Calculated properties

| crystal | symmetry | measured | theory | result |
|---|---|---|---|---|
| body-centered cubic Li | - | C44 9.6 GPa (single crystal), Poisson's ratio 0.362 | PBEsol+D3(BJ) | elastic constant C44 11.89 GPa; ν_VRH 0.369 |
| Ta3Mo3Ga2C4 | P3m1 | - | PET-OMat-S (machine-learned potential) | elastic constant C44 146.3 GPa |